Computed values

[PBE0@PBE] ordered K0.5Li0.5O4Br [R-3m, rhombohedral], at 5 GPa: calculated direct band gap = 5.797 eV
[r2SCAN] Zr2N2O [I4/mmm]: V/N = 18 Å³/atom
[PET-OMat-S (machine-learned potential)] Ni2PdPtSi4 [Pm, monoclinic], +0.75% axial strain in the [010] direction: V/N = 14 Å³/atom
[optB88-vdW] InAl2N2As [P3m1]: electronic density of states near the Fermi level (within about 0.2 eV) = 0.125 states/eV per atom
[PBE] δ-WN [P-6m2], +3.6% uniaxial strain along [1-100]: mean transverse strain ε_trans = -0.832 %
[PET-OMat-S (machine-learned potential)] Sn2NiCu3Ag2 [Pm, monoclinic], -3.6% biaxial (001) strain at constant perpendicular cell length: elastic strain energy = 30.75 meV/atom, half-trace of the in-plane stress tensor (compression negative) = -9.595 GPa
[WC+SOC] NiPdGe2 [P21/m, monoclinic], (001) plane strained biaxially by +1%: electronic density of states near the Fermi level (within about 0.2 eV) = 0.362 states/eV per atom
[GFN1-xTB (tight binding)] Ge8Si7C [Cm, monoclinic], uniaxial strain ∥ [001]: -2.4%, transverse dimensions constant: elastic strain energy = 5.727 meV/atom, uniaxial normal stress (compression negative) = -3.595 GPa
[PBE] Ag5CuSn2 [Pm], +3% biaxial strain in the (001) plane, other dimensions held: elastic strain energy = 11.54 meV/atom
[SevenNet-l3i5 (machine-learned potential)] NaCl-type InAs: V/N = 24 Å³/atom [measured: InAs (F-43m): volume = 27.79 Å³/atom (diffraction)]
[PBE] Nb3V2N5 [C2/m] (remark: not the ground state): electronic density of states near the Fermi level (within about 0.2 eV) = 0.629 states/eV per atom, spin polarization ratio near the Fermi energy = 27.42 %, maximum spin magnetic moment on a single atom = 0.729 Bohr magnetons
[GFN1-xTB (tight binding)] ordered W0.5Mo0.5S0.5Se1.5 [P3m1, trigonal], uniaxial strain ∥ [11-20]: +2%, transverse dimensions constant: harmonic mean of the directional hole effective masses = 0.683 mₑ, elastic strain energy = 3.537 meV/atom, uniaxial normal stress (compression negative) = 2.939 GPa
[r²SCAN+D3(BJ)] Al2GaN3 [P3m1, trigonal] (remark: doubtful): harmonic mean of the directional hole effective masses = 0.586 mₑ
[PBE] VCoO4 [Cmmm, orthorhombic]: electronic density of states near the Fermi level (within about 0.2 eV) = 0.496 states/eV per atom
[rev-vdW-DF2] HgZnSe2 [P-3m1]: V/N = 26 Å³/atom
[PBEsol] CoBi2FeO6 [C2/m], on the lattice of TiBi2FeO6 (remark: doubtful): maximum spin magnetic moment on a single atom = 3.052 Bohr magnetons
[WC] K2HF [P4/mmm, tetragonal] (remark: doubtful): conduction-band effective mass = 0.75 mₑ
[revPBE] Ag2Sr [Fd-3m, cubic]: electronic density of states near the Fermi level (within about 0.2 eV) = 0.634 states/eV per atom
[PBEsol] YAl4N5 [I4/m]: calculated direct band gap = 2.673 eV
[PBE+U] ordered Mg0.5Zn0.5O [P-6m2, hexagonal]: conduction-band effective mass = 0.26 mₑ
[EAM (force field)] Cu3Ni2 [C2/m, monoclinic]: V/N = 12 Å³/atom
[SCAN] FeCo [Cmmm, orthorhombic], +0.5% axial strain in the [001] direction: V/N = 11 Å³/atom [measured: unstrained FeCo (Pm-3m): volume = 11.66 Å³/atom (diffraction)]
[PBE] IrNb2ZrSi4 [Pm, monoclinic] (remark: doubtful: it includes the strain energy of another functional's geometry): enthalpy of formation = -0.5 eV atom⁻¹
[PBEsol] CdZnSn4O10 [Amm2]: enthalpy of formation = -1.6 eV atom⁻¹
[PBE] Al2AsP [P-4m2]: V/N = 22 Å³/atom
[SevenNet-l3i5 (machine-learned potential)] Ba2RuNbO6 [Fm-3m]: V/N = 14 Å³/atom
[PBEsol] hexagonal NiMg2, (11-20) plane strained biaxially by +0.5%: V/N = 17 Å³/atom [measured: unstrained NiMg2 (P6222): volume = 17.25 Å³/atom (diffraction)]
[PBEsol] RhCo11 [Pmm2], +1.5% biaxial strain in the (100) plane: cell parameter a = 2.467 angstrom, b = 12.16 angstrom, c-axis length = 4.353 angstrom, crystallographic density Dx = 9.555 g/cm^3, ⟨dNN⟩ = 2.450 angstrom, min. Rh–1NN distance = 2.467 angstrom
[revPBE] ordered TiSi0.5Ge1.5 [C2221, orthorhombic] (remark: doubtful: it includes the strain energy of another functional's geometry): total-energy difference E − E(ordered C2) = -5.860 meV/atom
[PBEsol] SnPbGeSe4, freestanding sheet: electronic density of states near the Fermi level (within about 0.2 eV) = 0.394 states/eV per atom
[PBEsol] Fe2PBr [R-3m]: V/N = 14 Å³/atom
[PBE] In4P3Sb [Amm2] (remark: without LO-TO splitting): top zone-centre optical mode = 291 1/cm